Calculated properties

DFT-HSE06 predicts that BaPdSiGe2 (I4mm) (+1% biaxial strain in the (100) plane) (remark: without LO-TO splitting) has a maximum zone-center phonon frequency (no LO-TO splitting) of 263 1/cm.
r2SCAN+rVV10 gives Al1 Ca3 In2 (Cmmm, #65) an average volume per atom of 27.0 Å³/atom.
AM05 predicts that Au1 Ba2 Mg1 (P4/mmm, #123) has an average volume per atom of 34.8 Å³/atom.
HSE06+D3(BJ) predicts that As2 Hg3 I2 (C2/m, #12) (at 2 GPa) has an average volume per atom of 28.0 Å³/atom.
Measurements on unstrained V3Ir (Pm-3n) find a volume of 13.70 Å³/atom (diffraction). DFT-HSE06 predicts that A15 V$_3$Ir (-3% uniaxial strain along [001]) has an average volume per atom of 13.0 Å³/atom.
HISS gives HgCd3STe3 (R3m) a theoretical band-gap energy of 0.95 eV.
DFT-HSE06 gives CsAlSe3 (Cc) (+1.6% biaxial strain in the (001) plane, other dimensions held) a theoretical band-gap energy of 2.84 eV.
DFT-r2SCAN gives La1 Pt2 Sc1 Zn1 (I$\bar{4}$m2, #119) (remark: without LO-TO splitting) a maximum zone-center phonon frequency (no LO-TO splitting) of 243 1/cm.